Simulation summary

1. BaSrGe (space group F-43m): PET-OMat-S (machine-learned potential) ΔHf -0.48 eV atom⁻¹
2. hexagonal La2O3 (space group P-3m1): DFT-LDA volume per atom 15.6 Å³/atom; vs experiment: La2O3 (Ia-3): volume = 18.62 Å³/atom (diffraction)
3. rubidium tellurate (Rb2TeO4) (space group I-42m): DFT (PBEsol) lowest Γ-point phonon frequency excluding acoustic modes (imaginary reported as negative) 47.06 1/cm, mean electronic dielectric constant ε∞ 2.111, orientationally averaged refractive index in the long-wavelength limit 1.453, birefringence (ne − no) -0.006
4. ordered Ge0.4Sn0.6 (space group R3m): r2SCAN meta-GGA volume per atom 30.1 Å³/atom
5. Au5Sn (space group R32), +1.5% uniaxial strain along [0001]: HSE06 hybrid DFT (remark: without LO-TO splitting) highest-frequency Γ mode without LO–TO splitting 124 1/cm
6. ordered HfZr0.5Ti0.5Si (space group Fmm2): HSE06 hybrid DFT ΔHf -0.77 eV atom⁻¹
7. LaAuSe2 (space group Pnnm), -3% biaxial strain in the (010) plane: PET-OMat-S+D3(BJ) (machine-learned potential) E(ε) − E(0) 4.887 meV per atom, average in-plane stress (σxx + σyy)/2 (tensile > 0) -0.992 GPa
8. tetragonal strontium hafnate, +1.5% biaxial strain in the (100) plane: HSE06 hybrid DFT theoretical minimum direct band gap 5.537 eV; vs experiment: SrHfO3 (Pnma): band gap = 6.1 eV (film, spectroscopic ellipsometry)
9. FrAgF5 (space group C2/m): PET-MAD-S 1.6 (machine-learned potential) lowest Γ-point phonon frequency excluding acoustic modes (imaginary reported as negative) -57.14 1/cm
10. ordered Sn0.3Si0.7 (space group I-4m2), at 1 GPa: r2SCAN meta-GGA (remark: without LO-TO splitting) highest-frequency Γ mode without LO–TO splitting 473 1/cm
11. Ti3TaZn2 (space group P-3m1), on the lattice of Ti3TaSn2: r2SCAN meta-GGA average nearest-neighbor distance ⟨dNN⟩ 2.764 angstrom, mean bond length between the Zn site and its 11 nearest neighbours 2.931 angstrom
12. ScHfAg4 (space group P4/mmm): LDA+SOC electronic DOS in a window of about ±0.2 eV centered on the Fermi energy 0.473 states/eV per atom
13. MgGa2GeN4 (space group I-42m): DFT (PBEsol) compression modulus 173 GPa
14. YAgNiGe2 (space group I-4m2): DFT (PBEsol) product of resistivity and electron mean free path in the ab plane 16.67 10⁻¹⁶ Ω m², ρλ along the c-axis 9.149 10⁻¹⁶ Ω m², Poisson's ratio from the Hill-averaged bulk and shear moduli 0.319, speed of sound (longitudinal, polycrystalline) 4.816 km/s, S-wave velocity of the polycrystalline material 2.481 km/s, ΘD (elastic) 319.8 K
15. ordered AgGa0.5Al0.5Se2 (space group I-4): PET-OMat-S+D3(BJ) (machine-learned potential) C44 11.33 GPa, Poisson's ratio from the Hill-averaged bulk and shear moduli 0.402, speed of sound (longitudinal, polycrystalline) 3.719 km/s, S-wave velocity of the polycrystalline material 1.503 km/s, ΘD (elastic) 174.5 K
16. CsRbSeF6 (space group P3m1): r2SCAN+rVV10 (remark: doubtful: it includes the strain energy of another functional's geometry) ΔHf -2.47 eV atom⁻¹
17. Li2ScBO4 (space group I-4): r2SCAN meta-GGA volume per atom 9.7 Å³/atom
18. dititanium carbide (Ti2C) (space group P42/mnm): r2SCAN meta-GGA bulk resistivity at room temperature 26.5 μΩ-cm
19. ytterbium oxyselenide (Yb2O2Se) (space group P-3m1): DFT (PBEsol) lowest Γ-point phonon frequency excluding acoustic modes (imaginary reported as negative) 94.82 1/cm
20. BaHfAs2O8 (space group C2/m): evGW@r2SCAN theoretical minimum direct band gap 7.796 eV
21. Hf3TiS8 (space group C2/m): DFT (PBEsol) volume per atom 20.6 Å³/atom
22. rocksalt hafnium nitride, +1.6% uniaxial strain along [111]: DFT (PBEsol) electronic DOS in a window of about ±0.2 eV centered on the Fermi energy 0.302 states/eV per atom, mean Fermi speed 10.81 10⁵ m/s, Drude ħω_p (rms average over x, y and z) 9.170 eV, bare in-plane plasma frequency ωp,ab 9.157 eV, intraband plasma frequency ωp (E ∥ c) 9.197 eV, ρ × λ (directional average) 6.635 10⁻¹⁶ Ω m²; vs experiment: HfN (Fm-3m): plasma energy = 8.01 eV (film, 295 K, Drude-Lorentz fit to published optical spectra), plasma energy = 7.3 eV (film, 295 K, Drude-Lorentz fit to published optical spectra), plasma energy = 8.09 eV (film, 295 K, Drude-Lorentz fit to published optical spectra)
23. MgAuIn (space group F-43m): r2SCAN meta-GGA compression modulus 74 GPa
24. Ag4Al (space group Immm), at 10 GPa: HSE06 hybrid DFT volume per atom 15.8 Å³/atom
25. Ir2Rh3Al5 (space group P4/mmm): r2SCAN meta-GGA lattice constant a 2.984 angstrom, lattice parameter c 14.92 angstrom, ρ_calc 10.35 g/cc, average nearest-neighbor distance ⟨dNN⟩ 2.580 angstrom
26. ordered MgTe0.5S0.25Se0.25 (space group Pmm2): r2SCAN meta-GGA ρ_calc 3.341 g/cc, average nearest-neighbor distance ⟨dNN⟩ 2.589 angstrom, lattice constant a 4.346 angstrom, unit-cell edge length b 8.703 angstrom, lattice parameter c 6.089 angstrom, average distance d_avg from S to the 4 nearest atoms 2.508 angstrom
27. ordered HgS0.2Se0.2Te0.6 (space group R3m), +2% uniaxial strain along [0001], other dimensions held: r2SCAN+SOC (remark: doubtful: the gap is so narrow that the bands may be crossed or inverted) theoretical minimum direct band gap 0.053 eV
28. 2H-silicon carbide (space group P63mc), +1.6% uniaxial strain along [1-100]: r2SCAN meta-GGA theoretical bandgap energy 2.65 eV; vs experiment: unstrained SiC (2H, P63mc): band gap = 3.3 eV (298 K, indirect, approximate)
29. LuNi4Au (space group F-43m): PBEsol+DMFT long-time d-shell moment in the paramagnet (maximum over sites) 0.186 μ_B, maximum equal-time d-shell moment 1.016 μ_B, QP mass enhancement 1.765
30. 15R-zinc sulfide: r2SCAN meta-GGA (remark: without LO-TO splitting) highest-frequency Γ mode without LO–TO splitting 341 1/cm; vs experiment: ZnS (F-43m): highest zone-centre phonon = 277 cm⁻¹ (Raman scattering at room temperature)
31. 2H-copper gallium oxide: PET-OMAD-S (machine-learned potential) (remark: without LO-TO splitting) highest-frequency Γ mode without LO–TO splitting 745 1/cm; vs experiment: CuGaO2 (rhombohedral delafossite, R-3m): highest zone-centre phonon = 729 cm⁻¹ (Raman spectroscopy)
32. Ba2AuAs (space group R-3m): DFT (PBEsol) compression modulus 28 GPa